| crystal | space group | case | theory | remark | result | measured |
|---|---|---|---|---|---|---|
| rhombohedral Rb₄PtAs₂ | R3̄m | external pressure of 3 GPa | PET-OMat-S (machine-learned potential) | - | average volume per atom 35 A^3/atom | - |
| tetragonal FePd₈ | I4/mmm | magnetic moments reversed on every other (110) plane | DFT-PBEsol | - | mean density of states in a window of roughly ±0.4 eV centred on EF 1.161 states/eV per atom; largest local magnetic moment (spin contribution) 3.290 μ_B; energy relative to the ferromagnetically initialized state 61.48 meV per Fe atom | - |
| KBiSTe | Cm | - | DFT (LDA) | - | total energy with respect to the R3m configuration with 33% unlike-atom pairs 102.2 meV atom⁻¹ | - |
| orthorhombic Y₅ScGa₂O₂ | Amm2 | - | DFT-PBEsol | - | mean density of states in a window of roughly ±0.2 eV centred on EF 0.727 states/eV per atom | - |
| trigonal ZrSn₂PtS₈ | P3m1 | uniaxial strain ∥ [11̄00]: +2% | rev-vdW-DF2 | - | harmonic mean of the directional hole effective masses 1.623 m_e; elastic strain energy 3.270 meV atom⁻¹; uniaxial normal stress (compression negative) 2.472 GPa | - |
| rhombohedral PbZnSSe | R3̄m | - | SCAN+rVV10 | - | mean density of states in a window of roughly ±0.2 eV centred on EF 0.015 states/eV per atom | - |
| Pb2Hg2Se3Te | P3m1 | - | DFT-PBEsol | - | average volume per atom 30 A^3/atom | - |
| orthorhombic CO₂ | Pbcn | external pressure of 2 GPa | rVV10 | - | lowest zone-centre optic mode frequency (negative when imaginary) -33.76 cm⁻¹ | - |
| monoclinic SbIn₃O₆ | P2₁/m | - | DFT (r2SCAN) | - | mass density 7.166 g/cm3; mean NN distance 2.103 Å; a-axis lattice constant 8.917 Å; unit-cell parameter b 3.361 Å; length of lattice vector c 9.047 Å; lattice parameter β (conventional cell) 106.0 degrees | - |
| C10H8Cl2CuI2N2 | P-1 | +1.5% uniaxial strain along [100] | HSE06+D3(BJ) | doubtful | average electron effective mass 2.96 m_e | - |
| TeSe2 | C2 | - | r2SCAN+D3(BJ) | - | average volume per atom 29 A^3/atom | - |
| triclinic C₂₂H₁₂Se₄ | P1̄ | - | r2SCAN+D3(BJ) | - | computed E_gap 1.6 eV | - |
| hexagonal Cr₂GeN | P6₃/mmc | - | r2SCAN+SOC | - | mean density of states in a window of roughly ±0.2 eV centred on EF 0.495 states/eV per atom; largest local magnetic moment (spin contribution) 2.683 μ_B; magnitude of the largest atomic orbital magnetic moment 0.022 μ_B | - |
| monoclinic C₇H₈S | P2₁ | biaxially strained by +2.4% in the (010) plane | HSE06+D3(BJ) | - | computed E_gap 4.7 eV | - |
| tetragonal Y₃Pd₂Al | P4/mmm | - | DFT (r2SCAN) | - | average volume per atom 22 A^3/atom | - |
| Cr2TiW2N5 | P3m1 | P3m1 order with 10% unlike pairs | BEEF-vdW | - | total magnetic moment per atom 0.2 μB/atom | - |
| tetragonal Ba₂MgS₂Br₂ | I4/mmm | biaxially strained by +3.6% in the (001) plane | r2SCAN+D4 | doubtful: the reference from which the result counts may be unsound | elastic strain energy 15.46 meV atom⁻¹ | - |
| Pt4Fe4Ga | I4/mmm | - | HSEsol | - | total magnetic moment per atom 1.5 μB/atom | - |
| Pd6Te | R-3m | - | SCAN | - | mean density of states in a window of roughly ±0.2 eV centred on EF 0.649 states/eV per atom | - |
| AuAg4 | Immm | - | DFT-PBEsol | - | bulk elastic modulus 130 GPa | - |
| Al7PAs2Sb4 | R3m | - | DFT (r2SCAN) | - | E_f -0.4 eV atom⁻¹ | - |
| Sr2CoTaO6 | Fm-3m | - | hybrid DFT (HSE06) | - | computed E_gap 3.8 eV | - |
| monoclinic LuTaS₄ | P2/m | - | rVV10 | - | average volume per atom 23 A^3/atom | - |
| PoSbBr | P3m1 | - | vdW-DF-cx | - | computed smallest valence-to-conduction band gap at the same k-point 0.261 eV | - |
| PbZrSe3 | Pm-3m | - | hybrid DFT (HSE06) | - | average volume per atom 28 A^3/atom | - |
| cubic spinel Ge₃N₄ | - | -2.4% biaxial strain in (110), no Poisson relaxation | DFT (r2SCAN) | - | onset of the high-absorption region (α ≥ 10/μm) 4.718 eV; reflectance at 589 nm 18.23 %; n(589 nm) 2.490; optical constant k at λ = 589 nm 0.000; n(193 nm) 3.126; optical constant k at λ = 193 nm 0.785 | unstrained Ge3N4 (Fd-3m): refractive index = 2.4 (Brillouin scattering combined with laser ultrasonics) |
| tetragonal MgGe₂ | I4/mmm | - | MS-B86bl | - | mean density of states in a window of roughly ±0.2 eV centred on EF 0.447 states/eV per atom; ⟨vF⟩ 11.49 10⁵ m/s; ΔE relative to R3̄m 64.78 meV atom⁻¹ | - |
| tetragonal WIr₂Ga | P4/mmm | - | DFT-PBEsol | - | θD from elastic constants 366.7 K | - |
| PbGeSO6 | P312 | - | hybrid DFT (HSE06) | - | computed smallest valence-to-conduction band gap at the same k-point 4.818 eV; harmonic mean of the directional hole effective masses 0.561 m_e | - |
| hexagonal TiNi₃Ge₂ | P6₃/mmc | - | SevenNet-0 (machine-learned potential) | without LO-TO splitting | highest optical phonon frequency at Γ 235 cm⁻¹ | - |
| rhombohedral MnPtTe | R3m | uniaxial strain ∥ [11̄00]: -0.5% | hybrid DFT (HSE06) | - | largest local magnetic moment (spin contribution) 4.421 μ_B | - |
| tetragonal WMnAs | P4/nmm | - | hybrid DFT (HSE06) | not the ground state; doubtful: it includes the strain energy of another functional's geometry | E_f 0.1 eV atom⁻¹ | - |